Calculated properties

## KLi₂IrH₆ (No. 164)
r2SCAN results
me*: 0.57 m_0

## Nb₅Te₄ (No. 87)
MS-B86bl results
average DOS within approximately ±0.2 eV of the Fermi level: 0.584 states/eV per atom

## TiNi₂Ga (No. 123), (001) in-plane biaxial strain of +1.6%, no out-of-plane cell relaxation
r2SCAN results
average DOS within approximately ±0.2 eV of the Fermi level: 0.759 states/eV per atom
mean magnitude of the group velocity on the Fermi surface: 2.687 10⁵ m/s
strain energy: 7.243 meV per atom
mean biaxial stress (tension positive): 5.505 GPa

## wurtzite zinc selenide, uniaxial [11-20] strain of +1.5%
HSE06 results
cell length a: 4.024 Å
c-axis lattice parameter: 6.587 Å
density: 5.138 g/cm³
average nearest-neighbor distance: 2.468 Å
shortest bond length from Se to its first coordination sphere: 2.468 Å
distance from Se to its farthest first-shell neighbor: 2.478 Å
lab value: unstrained ZnSe (P63mc): a = 4.003, c = 6.54 Å (single crystal); unstrained ZnSe (wurtzite, P63mc): density 5.26 g/cm³ (300 K)